As measured, SiC (F-43m) has a volume of 10.35 Å³/atom (diffraction). At the Tersoff (force field) level, 3C-carborundum in #216 shows a mean atomic volume of 10.4 Å³/atom.